At the GGA-PBEsol level, MgCdTe2 in P3m1 (at 8 GPa) shows a hole eff. mass (directional harmonic avg.) of 0.328 m_0.
At the GGA-PBE level, monoclinic AgCuO2 in C2/m, monoclinic ((001) in-plane biaxial strain of -3%) shows an average volume per atom of 12.9 Å³/atom. Experimentally, unstrained AgCuO2 (R-3m) has a volume of 12.39 Å³/atom (diffraction).
According to PBE+D3(BJ), AlB3N2P2 in Pmm2 has an E_form of -0.18 eV per atom.
At the HSE06@PBE level, Ga3PAs2 in P3m1 (+1.12% shear strain between [1-100] and [0001]) shows a calculated direct gap Eg,dir of 1.598 eV.
According to GGA-PBEsol, rhombohedral ordered LiTa0.5Nb0.5O3 in R3, rhombohedral (uniaxial strain ε = +1.2% along [11-20]) has a hole eff. mass (directional harmonic avg.) of 2.071 m_0, a total energy per atom referenced to zero strain of 0.729 meV per atom and a stress along the uniaxial loading direction (positive for tension) of 2.240 GPa.
According to HSE06@PBE, a 2D slab of WSe2 (biaxial in-plane strain ε = -1%) has an ionization potential (IP) of 5.21 eV.
According to GGA-PBEsol, Ga4AlPAs4 in Cm has a minimum first-shell coordination distance d_min of Al of 2.444 Å and a largest Al–ligand distance in the first coordination shell of 2.453 Å.
At the rVV10 level, trigonal In2Ge2O5 in P-3m1, trigonal shows an average volume per atom of 14.0 Å³/atom.